DFT results

- sodium lutetium sulfide (I41/amd, No. 141): r2SCAN volume 21 A^3/atom [experiment: NaLuS2 (R-3m): volume = 21.69 Å³/atom (300 K, diffraction)]
- Ti4AgZn, (110) film, about 8 Å thick, with Au for the outermost Ag: HSEsol theoretical bandgap energy 0.0 eV
- Rh5GaS8 (I-4m2, No. 119), neutral vacancy on the rhodium sublattice (V_{Rh}) (4-fold site), cell size N_atoms = 28: HSE12s (remark: doubtful: the run may have ended in a false, metastable or unconverged electronic or spin state) DOS within ~0.4 eV of EF 0.221 states/eV per atom
- HfTi2SiO8 (Cmm2, No. 35), (100) facet, 9.6-Å-thick slab: r2SCAN+D3(BJ) specific surface energy 1.2 J m-2